Simulation summary

- AsGa3P2 (space group Cm), (010)-oriented surface, 17.5 Å film: r2SCAN meta-GGA calculated bandgap 1.27 eV
- In2N5Sc3 (space group R-3m), C_N (site 1 of 3), 20% C: DFT (PBE) (remark: doubtful: the moment doesn't fit the electron count, so bands are partly filled on this k-mesh) net spin magnetic moment per cell 0.656 μB, maximum atom-resolved spin moment 0.520 μB
- Rb2KAuO (space group P4/mmm): DFT (PBE) (remark: doubtful: it includes the strain energy of another functional's geometry) enthalpy of mixing ΔH_mix from the Pm-3m end members K3AuO and Rb3AuO 1.469 meV per atom
- O6PbV2 (space group C2/m): rev-vdW-DF2 mean spacing of neighbouring layers 8.887 angstrom
- O4Pb3Sn (space group Pm), 2D sheet, 1 layer: DFT-LDA (remark: doubtful) electron affinity χ 3.01 eV
- C5Ta4Zr (space group Immm): DFT (PBE) a-axis length 3.197 angstrom, lattice parameter b 4.508 angstrom, lattice constant c 15.99 angstrom, ρ 12.61 g/cm^3, mean distance to the closest neighbouring atom 2.243 angstrom, smallest interatomic separation 2.234 angstrom
- H4HfZr (space group Imma), O_i⁰, 24-atom cell, from the pure elements: r2SCAN meta-GGA (remark: doubtful) formation energy E_f -3.20 eV
- Cd2SSe (space group P4/mmm), (110)-oriented surface, 13.8 Å film: DFT-LDA (remark: doubtful) density of states within about 0.2 eV of the Fermi energy 0.143 states/eV per atom
- ClFHNa (space group R3m), (11-20)-oriented surface, 8.1 Å film: DFT (PBE) electron affinity χ 2.30 eV
- O5Ta2 (space group Cmmm), (110)-oriented surface, 11.0 Å film: DFT (PBE) calculated bandgap 2.39 eV; vs experiment: bulk O5Ta2 (phase not stated): band gap 4.0 eV
- AlIn2P2Sb (space group I-4m2), Pb_In, 1 in 10: r²SCAN+rVV10 (remark: doubtful: the moment doesn't fit the electron count, so bands are partly filled on this k-mesh) net spin magnetic moment per cell 0.750 μB, maximum atom-resolved spin moment 0.077 μB
- 1T-Se2Sn, 2D sheet, 2 layers: PET-OMAD-S+D3(BJ) (machine-learned potential) cleaving energy 0.65 J m⁻²
- Li8BC7 (space group Fmm2), close pair: DFT (PBEsol) net spin magnetic moment per cell 2 μB, maximum atom-resolved spin moment 0.234 μB, E(pair) − E(isolated defects) -0.654 eV
- In4Sb3P (space group P-43m): PBE+D3 ΔHf -0.13 eV atom⁻¹
- KMo3S3 (space group P63/m): DFT (PBEsol) a-axis length 8.741 angstrom, lattice constant c 4.400 angstrom; vs experiment: a = 8.76, c = 4.42 Å
- L11 CoPt (space group R-3m), (11-20)-oriented surface, 9.3 Å film: DFT (PBEsol) work function Φ 4.82 eV
- InAlNSb (space group P3m1), neutral Sb vacancy, 36-atom cell, from the pure elements: DFT-LDA (remark: doubtful: it includes the strain energy of another functional's geometry) formation energy E_f 1.39 eV
- Mo2SSeTe2 (space group P3m1), Bi substituting for S, 1 in 4: DFT (PBE) (remark: doubtful: it includes the strain energy of another functional's geometry) substitution energy 1.87 eV
- Ge5Si3 (space group P3m1), B_Si (site 3 of 3), 1 in 12: SevenNet-0 (machine-learned potential) substitution energy 1.28 eV
- Sr2N (space group R-3m): MACE-MPA-0 (machine-learned potential) volume 29.8 Å³ per atom
- CoAl (space group R-3m): r2SCAN meta-GGA density of states within about 0.2 eV of the Fermi energy 0.775 states/eV per atom, ⟨vF⟩ 3.274 10⁵ m/s, spin polarisation near the Fermi level -62.29 %, maximum atom-resolved spin moment 1.171 μB
- Ru (space group Fm-3m), (001) surface, 5.6 Å film: PET-OMat-S (machine-learned potential) surface formation energy 3.07 J m⁻²
- Al2O3 (space group R-3), v_Al⁰ (site 1 of 3), 70-atom cell: DFT (PBEsol) calculated largest spacing between adjacent energy levels near the Fermi level 5.500 eV, calculated energy separation between the highest filled and lowest empty states 0.000 eV; vs experiment: undoped Al2O3 (alpha (corundum), R-3c): optical gap 8.7 eV (optical absorption)
- Cu2HfS4Zn (space group I-4), Zn_Hf⁰, 32-atom cell, from the pure elements: MACE-MPA-0 (machine-learned potential) formation energy E_f 2.53 eV
- CoFe2Mn2 (space group I4mm), v_Co⁰, 25-atom cell: DFT (PBEsol) density of states within about 0.4 eV of the Fermi energy 1.201 states/eV per atom, spin polarisation near the Fermi level 37.81 %, net spin magnetic moment per cell 44.83 μB, maximum atom-resolved spin moment 2.549 μB
- Ga4Sr (space group I4/mmm), Cd_Ga (4-fold site), 12.5% Cd: optB88-vdW density of states within about 0.4 eV of the Fermi energy 0.266 states/eV per atom
- hcp Zr, (10-10)-oriented surface, 5.5 Å film: DFT (PBE) density of states within about 0.4 eV of the Fermi energy 1.726 states/eV per atom
- PdNiSi2 (space group P21): MACE-MPA-0 (machine-learned potential) lowest optical phonon frequency at Γ (imaginary shown as negative) 86.87 cm⁻¹
- CN2Ta3 (space group Amm2), (010)-oriented surface, 9.2 Å film: DFT (PBEsol) surface formation energy 3.50 J m⁻²
- Ga4Al2As5Sb (space group P3m1), neutral As-on-Ga antisite (site 4 of 4), 36-atom cell: DFT (PBE) average outward displacement of the defect's nearest neighbors 0.124 angstrom, maximum atomic displacement in the host lattice 0.131 angstrom
- pseudocubic CdIn2Se4: DFT (PBEsol) ΔHf -0.53 eV atom⁻¹
- O3PbS (space group P2_1/m), (010)-oriented surface, 8.0 Å film: HSE06@PBE electron affinity χ 3.08 eV